First-principles data

| Compound | Space group | System | Method | Remark | Result | experiment |
|---|---|---|---|---|---|---|
| RbLiMgF4 | P4/mmm | - | DFT-PBEsol | - | me* 0.56 m_0 | - |
| CuCoAl2 | P4/mmm | - | DFT-r2SCAN | - | net spin moment 0.16 Bohr magnetons per atom | - |
| hexagonal CdTe | - | - | DFT-PBE | - | wavenumber of the lowest-lying optical phonon at the Brillouin zone centre (negative if imaginary) 27.31 1/cm | - |
| GeHfO4 | P-4m2 | at 3 GPa | DFT-PBE | doubtful | hole effective mass (harmonic mean over directions) 1.630 m_0 | - |
| L10 FePt | P4/mmm | - | EAM (force field) | - | volume per atom 12.8 A^3/atom | volume = 13.80 Å³/atom (diffraction) |
| SmTe | P6_3/mmc | started as NiAs type | PET-OMat-S (machine-learned potential) | - | enthalpy of formation -1.39 eV/atom | - |
| AuBiCoIn | Pmn2_1 | - | PET-OMAD-S (machine-learned potential) | - | volume per atom 19.9 A^3/atom | - |
| CGa2S | P3m1 | +2% biaxial strain in the (0001) plane | PET-OMAD-S (machine-learned potential) | - | wavenumber of the lowest-lying optical phonon at the Brillouin zone centre (negative if imaginary) 103.9 1/cm | - |
| CuLi3Ni4O8 | C2/m | - | PBE+U | - | a-axis length 10.18 angstrom; b lattice parameter 5.840 angstrom; lattice parameter c 5.858 angstrom; conventional unit cell angle β 125.0 degrees | - |
| Ti4CN3 | C2/m | - | LAK | doubtful: it includes the strain energy of another functional's geometry | enthalpy of formation -1.61 eV/atom | - |
| Al2O6SrZr | P4/mmm | at 6 GPa | HSE06@PBE | - | calculated E_gap 3.66 eV | - |
| C2NbSi | P3m1 | - | DFT-PBEsol | - | density ρ 4.971 g/cm3; average nearest-neighbor distance 1.952 angstrom; a-axis length 3.206 angstrom; lattice parameter c 21.77 angstrom; mean Nb-site bond distance (CN = 4) 2.061 angstrom | - |